Crystal  Symmetry  System  Functional  Remark  Result  experimental value
Ga7PAs6  R3m  -  MACE-MPA-0 (machine-learned potential)  -  volume 23.2 Å³ per atom  -
15R-zinc monosulfide  -  -0.75% axial strain in the [0001] direction  vdW-DF3-opt2  -  theoretical band gap 1.95 eV  unstrained ZnS (sphalerite, F-43m): band gap = 3.6 eV
C6H28N6S6Si2  P-1  -  DFT (r2SCAN)  doubtful  hole mass (harmonic mean over directions) 6.695 m_e  -
cubic aluminium antimonide  -  -  DFT (r2SCAN)  -  mean electronic relative permittivity 10.21; long-wavelength refractive index (mean over directions) 3.195; birefringence (extraordinary less ordinary index) 0.000  electronic permittivity = 9.88 (zincblende, 300 K), refractive index = 3.2 (298 K)
MnRh2In  #123  biaxially strained by -2% in the (001) plane  DFT (r2SCAN)  -  lattice constant a 3.068 Å; lattice constant c 6.364 Å; density 10.41 g/cm³; mean distance to the nearest neighbour 2.666 Å; shortest distance from In to its first shell of neighbours 2.741 Å; longest distance from In to its first shell of neighbours 3.182 Å  -
RuCoPt2Al6  #156  -  DFT (r2SCAN)  -  volume 15.1 Å³ per atom  -
FeCo2Al3  #139  I4/mmm ordered phase, 56% dissimilar pairs  MACE-MPA-0 (machine-learned potential)  -  volume 11.6 Å³ per atom  -
Cr3FeCo4  #139  -  MEAM (force field)  -  volume 11.3 Å³ per atom  -
Al7N3As3Sb  Imm2  -  PET-OMAD-S (machine-learned potential)  -  shear modulus (Hill average) 45.76 GPa; Young's modulus (Hill average) 119.5 GPa; Poisson's ratio (Hill average) 0.306; longitudinal speed of sound in a polycrystal 6.379 km/s; transverse speed of sound in a polycrystal 3.374 km/s; elastic Debye temperature 436.4 K  -
InTe (indium(II) telluride)  #221  -  DFT (PBEsol)  -  volume 27.3 Å³ per atom  InTe (Fm-3m): volume = 29.22 Å³/atom (diffraction)
ordered ZrIrSi0.75Ge0.25  #6  -3% axial strain in the [100] direction  hybrid DFT (HSE06)  -  density of states within about 0.4 eV of the Fermi level 0.429 states/eV per atom; energy relative to the unstrained cell 13.04 meV/atom; uniaxial stress, positive in tension -8.534 GPa  -
ordered In0.5Ga0.5Sb  #115  -  DFT (r2SCAN)  -  bulk modulus 53 GPa  -
Hg3Sn2Se2Te3  #12  -  MACE-MPA-0 (machine-learned potential)  -  volume 31.2 Å³ per atom  -
MnWB  #127  in the unit cell of MoWB  HISS  -  density of states within about 0.4 eV of the Fermi level 0.217 states/eV per atom; spin polarisation near the Fermi level -19.64 %; largest spin moment on one atom 4.110 μB  -
Co6NiTa2Si2  #156  -  DFT-LDA  doubtful: it includes the strain energy of another functional's geometry  formation energy -0.34 eV per atom  -
ordered Sc2P0.5As0.5Bi  #10  biaxially strained by -1% in the (010) plane  MACE-MPA-0 (machine-learned potential)  -  energy relative to the unstrained cell 1.983 meV/atom; mean in-plane stress, positive in tension -1.400 GPa  -
ordered Ba0.5Sr0.5O  #187  +2% [11-20] uniaxial strain, lateral dimensions fixed  HSE06@PBE  -  theoretical smallest direct gap 4.458 eV  -
LiTaTe2  P63/mmc  -  SevenNet-0 (machine-learned potential)  -  volume 23.2 Å³ per atom  -
Cu3HgZn  C2/c  -  DFT (r2SCAN)  -  volume 13.8 Å³ per atom  -
Nb3W3Mo2  Cmm2  -  DFT-LDA  -  volume 15.9 Å³ per atom  -
PbS (lead monosulfide)  #38  -  r2SCAN-L  -  theoretical smallest direct gap 0.634 eV  PbS (rocksalt, Fm-3m): smallest direct gap = 0.41 eV (300 K, direct)
Ti6PtIn  #200  under an applied pressure of 3 GPa  optB88-vdW  -  volume 16.4 Å³ per atom  -
Al2GeSe  #122  -  DFT-LDA  -  mean electron effective mass 0.33 electron masses  -
Sc3As2Se  #194  -  hybrid DFT (HSE06)  -  density of states within about 0.4 eV of the Fermi level 0.247 states/eV per atom  -
Mg3Zn3Se5Te  P3m1  -  hybrid DFT (HSE06)  -  theoretical smallest direct gap 1.858 eV  -
GeSi2  #164  -  BEEF-vdW  -  theoretical smallest direct gap 0.632 eV  -
YAl2GaN4  Cmmm  -  DFT (PBEsol)  -  hole mass (harmonic mean over directions) 0.598 m_e; shear modulus (Hill average) 120.3 GPa; Young's modulus (Hill average) 304.3 GPa; Poisson's ratio (Hill average) 0.265; longitudinal speed of sound in a polycrystal 8.312 km/s  -
HfSTe  P21/m  -  rev-vdW-DF2  -  formation energy -1.26 eV per atom  -
ordered MgSe0.125Te0.875  #42  biaxially strained by -0.75% in the (100) plane  DFT (PBEsol)  -  theoretical band gap 2.24 eV  -
RaCr2Bi2  I4/mmm  at 2 GPa  hybrid DFT (HSE06)  -  net magnetic moment 0.00 μB per atom  -
ordered Cs3Ta0.5Nb0.5S4  #215  -  DFT (PBEsol)  -  hole mass (harmonic mean over directions) 2.036 m_e; median energy of the optical transitions 6.040 eV  -
AlPd6Te  P4/mmm  -  PET-OMat-S (machine-learned potential)  -  elastic constant C44 28.88 GPa; Poisson's ratio (Hill average) 0.396; longitudinal speed of sound in a polycrystal 4.010 km/s; transverse speed of sound in a polycrystal 1.665 km/s; elastic Debye temperature 222.9 K  -